DFT results

When beta-quartz GeO2 is calculated with r2SCAN, the theoretical band gap Eg is 3.69 eV. Measurements on GeO2 (amorphous) find an optical gap of 5.63 eV.
We ran Stillinger-Weber (force field) on Zn4SSeTe2 (#25) and found that its mean atomic volume is 24.9 Å3/atom.
We ran PET-MAD-S 1.6 (machine-learned potential) on a neutral Se interstitial in rock-salt YSe (#225) (32-atom host supercell, Y-rich regime) and found that its defect formation energy is 5.99 eV.
When zinc-blende AlP (110) (slab thickness = 11.6 Å) is calculated with PBE, the surface energy σ is 0.90 J m-2.
We ran r2SCAN on As substituting for C (site 8 of 8) in TiSiC2 (#8) (1/24 substitution) and found that its theoretical widest gap in the density of states around EF is 0.663 eV and its theoretical E_LUMO − E_HOMO is 0.000 eV.
When Sb substituting for Ge in ordered TiSi0.75Ge0.25 (#69) (1/4 substitution) is calculated with vdW-DF-cx, the mean density of states in a window of roughly ±0.4 eV centred on EF is 0.645 states/eV per atom.
When CdTe (110) (slab thickness = 11.7 Å) is calculated with PBE, the IP is 5.28 eV. Measurements on it find an ionisation energy of 5.8 eV ((110) face).
When RuTe2 (#205) is calculated with HSE06, the theoretical widest gap in the density of states around EF is 0.942 eV and the theoretical E_LUMO − E_HOMO is 0.942 eV. As measured, it has a band gap of 0.39 eV (single crystal, optical absorption).
When the (10-10) surface of wurtzite AlN (P63mc) (5.4 Å film) is calculated with PBEsol, the IP is 5.82 eV. In the lab, AlN (P63mc) shows an ionisation energy of 9.5 eV (air-exposed epitaxial film, unchanged after sputter and anneal, synchrotron ARUPS).
When a neutral interstitial B atom in Ba2Pd7Hg3O14 (#12) (supercell size: 26 atoms) is calculated with PBEsol, the mean density of states in a window of roughly ±0.4 eV centred on EF is 0.288 states/eV per atom.
When YNi2Pt3 (#65) is calculated with vdW-DF-cx (remark: doubtful: it includes the strain energy of another functional's geometry), the formation energy from the elements is -0.59 eV/atom.
We ran SevenNet-0 (machine-learned potential) on Li4Ag4S3O (Imm2) (remark: doubtful: the cell and its end members may not have kept one structure) and found that its mixing energy relative to LiAgO and LiAgS in the I4/mmm structure is 47.00 meV per atom.